Simulation summary

| Compound | Symmetry | Case | Theory | Result | experimental value |
|---|---|---|---|---|---|
| (012)-oriented NaBa3Cu2Se3F3 surface | Pmmn, #59 | - | DFT (r2SCAN) | γ_surf 0.39 J m-2 | - |
| barium scandium hafnium oxide (Ba4Sc2Hf2O11) | I4/mmm, #139 | - | DFT (r2SCAN) | G-modulus 73 GPa; elastic modulus 187 GPa | - |
| ZnAlAsS | R3m, #160 | - | DFT (r2SCAN) | bulk elastic modulus 74 GPa | - |
| CsCl-type LaZn | - | - | DFT (r2SCAN) | volume 26.4 Å^3/atom | volume = 26.37 Å³/atom (diffraction) |
| intermetallic SrLaIr4 | R-3m, #166 | - | DFT (r2SCAN) | volume 19.1 Å^3/atom | - |
| potassium indium aluminum telluride (K3In2AlTe6) | I4/mcm, #140 | (101) surface | r²SCAN+rVV10 | γ_surf 0.39 J m-2 | - |
| copper zirconium telluride (Cu4ZrTe4) | I-42m, #121 | - | r²SCAN+rVV10 | D_calc 6.47 g/cm3; E_hull (compound itself excluded from the hull) 58 meV/atom; cohesive energy Ec 3.97 eV per atom | - |
| Ti2AgN | P-3m1 | (0001) surface | DFT (r2SCAN) | γ_surf 0.95 J m-2 | - |
| KPb3SnV3O12 | P-3, #147 | - | DFT (r2SCAN) | computed lowest direct bandgap 2.64 eV | - |
| CsY3Zr5N9 | P3m1 | face: (0 1 6) | r²SCAN+rVV10 | percentage area of the main crystallographic form in the equilibrium habit 71 %; elongation of the Wulff polyhedron 1; area fraction of {016} facets in the Wulff shape 27 % | - |
| Ni11Fe2O14 | P-1 | - | hybrid DFT (HSE06) | computed energy gap 3.32 eV | - |
| intermetallic Pd5Cu2In | P4/mmm, #123 | - | DFT (r2SCAN) | volume 14.6 Å^3/atom | - |
| ordered Ge0.5Si0.5Se2 | P-42m, #111 | - | hybrid DFT (HSE06) | computed energy gap 0.71 eV | - |
| Li3V4O12 | P-1 | - | r²SCAN+rVV10 | G-modulus 50 GPa; elastic modulus 127 GPa | - |
| BaSrLaInO5 | Pnma | (010) surface | DFT (r2SCAN) | γ_surf 0.99 J m-2 | - |
| NiFeTe | R3m | - | DFT (r2SCAN) | ΔEf 0.03 eV per atom | - |